First-principles data

According to DFT-HSE06, triclinic Zr2Mo3WO16 (P1, no. 1) (+1% equibiaxial strain in (001), other strain components zero) has a computed bandgap of 4.4 eV.
Experimentally, C2H5NO2 (P21) at ambient pressure has a volume of 7.74 Å³/atom (100 K, diffraction). At the r²SCAN+D3(BJ) level, monoclinic C2H5NO2 (P21, no. 4) (at 4 GPa) shows a volume of 7 Å^3/atom.
According to DFT-HSE06, orthorhombic Bi2TeO6 (Aea2, no. 41) has a computed smallest direct gap of 2.783 eV.
At the SevenNet-0 (machine-learned potential) level, orthorhombic FeMn2Si2 (Immm, no. 71) (constrained to the FeTi2Si2 lattice) shows a Hill-averaged shear modulus G_H of 52.08 GPa, a polycrystalline Young's modulus (Hill) of 125.8 GPa, a Poisson's ratio (Voigt–Reuss–Hill average) of 0.208, an aggregate compressional wave velocity V_P of 5.190 km/s, a transverse elastic wave velocity in the polycrystal of 3.151 km/s and a Debye temperature from elastic constants of 429.6 K.
At the DFT-r2SCAN level, CsNa2AsSe4 (I-42m) shows a Debye temperature from elastic constants of 156.7 K.
According to DFT-PBEsol, rhombohedral Co4Ag3 (R-3m, no. 166) has a DOS near E_F (about ±0.2 eV) of 0.631 states/eV per atom, a spin polarization P close to the Fermi level of -52.75 % and a largest atomic spin magnetic moment of 1.747 μ_B.
According to LAK, tetragonal HgIrLi2 (I4/mmm, no. 139) (remark: doubtful) has an average v_F of 6.863 10⁵ m/s.
According to MACE-MPA-0 (machine-learned potential), K2Hf2O5 (C2/m) has a volume of 19 Å^3/atom.
At the SCAN level, tetragonal W5Nb (P4/mmm, no. 123) shows a DOS near E_F (about ±0.2 eV) of 0.389 states/eV per atom.
At the DFT-r2SCAN level, rhombohedral CdZn3GeO6 (R3m, no. 160) (remark: doubtful: the gap is so narrow that the bands may be inverted) shows a conduction-band effective mass of 0.10 mₑ.
At the PET-OMat-S (machine-learned potential) level, hexagonal Sc3P2Bi (P63/mmc, no. 194) (-4.5% axial strain in the [0001] direction) shows a volume of 21 Å^3/atom.
At the r²SCANh level, trigonal In3Al3Sb2As4 (P3m1, no. 156) shows a computed bandgap of 1.0 eV.